Calculated properties

crystal	space group	case	functional	remark	static relative permittivity	experiment
stannite Zn2CuInS4	-	-	PBEsol	doubtful	10.7	-
MgTlO6I	P312, no. 149	-	PBEsol	doubtful	15.5	-
Mg2Cd2Se3S	P1, no. 1	-	r2SCAN	-	9.7	-
CuAl2AsS2	I-4m2	-	PBEsol	doubtful	10.0	-
CuZn2AlTe4	I-42m, no. 121	-	PBEsol	doubtful	11.7	-
Sr2AlNbO6	I4/m, no. 87	ε = +2.4% along [110], all other strain components zero	PBEsol	-	33.4	unstrained Sr(Al0.5Nb0.5)O3 (alloy, cubic): static permittivity = 17.3
α-RbN3	I4/mcm	-	r2SCAN	-	5.2	-
Rb2CdThSe4	P2/m, no. 10	-	r2SCAN	-	15.3	-
B1 RaSe	-	-	PBEsol	-	13.9	-
TiGeSi2O8	Immm, no. 71	biaxial ε_∥ = -0.8%, (001) plane	r2SCAN+D3(BJ)	-	18.9	-
Mg4InGaAs2N8	Pm, no. 6	-	PBEsol	-	9.7	-
CsRb2ReO4	I-4, no. 82	biaxial ε_∥ = +2.4%, (001) plane	PBEsol	-	10.3	-
4H-ZnS	P6_3mc, no. 186	applied [1-100]–[11-20] shear of +4.5%	r2SCAN	-	8.5	unstrained ZnS (F-43m): static permittivity = 8.9 (300 K, oscillator fit to infrared reflectivity)
SrGa4O7	C2/c, no. 15	uniaxially strained by -0.75% along [010]	PBEsol	-	11.0	-
InGaAl2Sb4	Cm	-	r2SCAN	doubtful	14.0	-
CsCl2	I4/mmm	-	r2SCAN	-	9.2	-
CsBrCl2	R-3m, no. 166	-	LDA	-	7.3	-
SrCa2MgO4	Cmmm, no. 65	-	r2SCAN	-	16.4	-
NaLi2AgI4	I-42m, no. 121	ε = -4.5% along [110], all other strain components zero	r2SCAN	-	4.9	-
ZnSc2SnN4	I-4	-	r2SCAN	-	11.7	-
CsKYInCl6	R3	-	PBEsol	-	11.5	-
In2PbI6	R3	-	r2SCAN	-	15.1	-
InAl3Sb4	I-42m, no. 121	biaxial ε_∥ = -1%, (100) plane	PBEsol	doubtful	14.5	-
SrCoO6Br	P312, no. 149	ε = +1% along [0001], all other strain components zero	PBEsol	doubtful	13.5	-